{"formula": "tetragonal Sn4RuSr", "sg": "I4/mcm, #140", "xc": "r²SCAN", "volume [Å^3/atom]": 26.8}
{"formula": "BiFe2ScO6", "sg": "R3", "xc": "r2SCAN+U", "volume [Å^3/atom]": 11.7}
{"formula": "triclinic K2GeO2", "sg": "P-1, #2", "xc": "r²SCAN", "volume [Å^3/atom]": 19.9}
{"formula": "monoclinic PtCoS4", "sg": "C2/m, #12", "xc": "r2SCAN+rVV10", "volume [Å^3/atom]": 16.4}
{"formula": "monoclinic PbSrK2Br6", "sg": "P21/c, #14", "xc": "r2SCAN+rVV10", "volume [Å^3/atom]": 35.2}
{"formula": "rhombohedral Np3GaNa4S8", "sg": "R-3m, #166", "xc": "r²SCAN", "volume [Å^3/atom]": 22.9}
{"formula": "hexagonal CaSr7", "sg": "P-6m2, #187", "xc": "r²SCAN", "volume [Å^3/atom]": 54.6}
{"formula": "cubic MoPu3Ba4O12", "sg": "Im-3m, #229", "xc": "r²SCAN", "volume [Å^3/atom]": 16.1}
{"formula": "monoclinic C6H5BrN2O", "sg": "P21/c, #14", "xc": "r2SCAN+rVV10", "volume [Å^3/atom]": 11.1, "observed": "volume = 11.86 Å³/atom (293 K, diffraction)"}
{"formula": "tetragonal Ga2BaPo4", "sg": "I422, #97", "xc": "r2SCAN+rVV10", "volume [Å^3/atom]": 37.1}
{"formula": "tetragonal Ga8PtZr2", "sg": "P4/mmm, #123", "xc": "r²SCAN", "volume [Å^3/atom]": 17.2}
{"formula": "tetragonal Al3IrCo2", "sg": "P4/mmm, #123", "xc": "r²SCAN", "volume [Å^3/atom]": 12.1}
{"formula": "orthorhombic SnGaIn2Ba", "sg": "Imm2, #44", "xc": "r²SCAN", "volume [Å^3/atom]": 29.2}
{"formula": "rhombohedral Mn3WP6O24", "sg": "R3, #146", "xc": "r2SCAN+U", "volume [Å^3/atom]": 12.2}
{"formula": "orthorhombic ZnAg3Y2", "sg": "Pmm2, #25", "xc": "r²SCAN", "volume [Å^3/atom]": 21.5}
{"formula": "trigonal Eu2BaI6", "sg": "P-31m, #162", "xc": "r2SCAN+rVV10", "volume [Å^3/atom]": 47.5}
{"formula": "rhombohedral Au2PtIrBa6", "sg": "R3, #146", "xc": "r²SCAN", "volume [Å^3/atom]": 40.7}
{"formula": "trigonal Ga2Cr4CN", "sg": "P-3m1, #164", "xc": "r²SCAN", "volume [Å^3/atom]": 11.6}
{"formula": "hexagonal Sn3Ti5Hf", "sg": "P63/mcm, #193", "xc": "r²SCAN", "volume [Å^3/atom]": 18.8}
{"formula": "monoclinic Tl6I5Br", "sg": "C2/m, #12", "xc": "r2SCAN+rVV10", "volume [Å^3/atom]": 40.9}
{"formula": "triclinic C14H14N2", "sg": "P-1, #2", "xc": "r2SCAN+rVV10", "volume [Å^3/atom]": 9.1}
{"formula": "trigonal CdCu2Cs3Br9", "sg": "P-3m1, #164", "xc": "r2SCAN+U+rVV10", "volume [Å^3/atom]": 29.4}
{"formula": "Y6In3Al", "sg": "P21/m", "xc": "r²SCAN", "volume [Å^3/atom]": 27.2}
{"formula": "monoclinic Rb2HPO4", "sg": "P21, #4", "xc": "r²SCAN", "volume [Å^3/atom]": 16.6}